{"compound": "Ag2MnSnTe4", "space_group": "I-42m", "method": "r2SCAN", "volume [Å³ per atom]": 33}
{"compound": "SrMn₂SbAs", "space_group": "I4mm", "method": "r2SCAN", "volume [Å³ per atom]": 24}
{"compound": "Cr₂CoB₂", "space_group": "Immm", "system": "no spin", "method": "r2SCAN", "volume [Å³ per atom]": 9}
{"compound": "PbHgF₆", "space_group": "P312", "method": "r2SCAN", "volume [Å³ per atom]": 16}
{"compound": "BaCo₄SnO₇", "space_group": "F4̄3m", "method": "r2SCAN+U", "volume [Å³ per atom]": 13}
{"compound": "KTlS₂", "space_group": "I4/mcm", "method": "HSEsol", "volume [Å³ per atom]": 25}
{"compound": "CsPdRuF₆", "space_group": "Imma", "method": "r2SCAN", "volume [Å³ per atom]": 17}
{"compound": "Li₂Cd₂Se₃", "space_group": "P4̄m2", "system": "no spin", "method": "r2SCAN", "volume [Å³ per atom]": 24}
{"compound": "Tl₃NbS₄", "space_group": "I4̄3m", "method": "r2SCANh", "volume [Å³ per atom]": 29}
{"compound": "TaNi₆Al", "space_group": "P4/mmm", "method": "r2SCAN", "volume [Å³ per atom]": 11}
{"compound": "GdPtCu4", "space_group": "F-43m", "method": "r2SCAN+rVV10", "volume [Å³ per atom]": 14}
{"compound": "SrMn₂As₂", "space_group": "P3̄m1", "method": "r2SCAN+rVV10", "volume [Å³ per atom]": 23}
{"compound": "V₄C₂N", "space_group": "P2/c", "method": "r2SCAN", "volume [Å³ per atom]": 10}
{"compound": "EuB4O7", "space_group": "P1", "method": "r2SCAN", "volume [Å³ per atom]": 9, "experimental value": "EuB4O7 (Pmn21): volume = 8.41 Å³/atom (diffraction)"}
{"compound": "Lu₂CuMnO₅", "space_group": "Pmn2₁", "method": "r2SCAN", "volume [Å³ per atom]": 13}
{"compound": "KCrAs₂S₇", "space_group": "C2", "method": "r2SCAN", "volume [Å³ per atom]": 26}
{"compound": "LiAs₂O₃Cl", "space_group": "P6mm", "method": "r2SCAN+rVV10", "volume [Å³ per atom]": 16}
{"compound": "VCoBe₂", "space_group": "I4/mmm", "system": "no spin", "method": "r2SCAN", "volume [Å³ per atom]": 10}
{"compound": "TlV2S4", "space_group": "Imm2", "method": "r2SCAN", "volume [Å³ per atom]": 21}
{"compound": "Ca₅Pd₉B₂Bi₂", "space_group": "P6̄m2", "method": "r2SCAN", "volume [Å³ per atom]": 19}
{"compound": "CoMnO₃", "space_group": "Cmmm", "method": "r2SCAN+U", "volume [Å³ per atom]": 10}
{"compound": "scheelite-type potassium pertechnetate", "space_group": "I4₁/a", "system": "no spin", "method": "r2SCAN", "volume [Å³ per atom]": 17, "experimental value": "KTcO4 (I41/a): volume = 16.99 Å³/atom (diffraction)"}
{"compound": "Cs₂Sn₂S₅", "space_group": "I4̄2m", "method": "r2SCAN+rVV10", "volume [Å³ per atom]": 35}
{"compound": "RbTeF₇", "space_group": "R3m", "method": "PBE", "volume [Å³ per atom]": 29}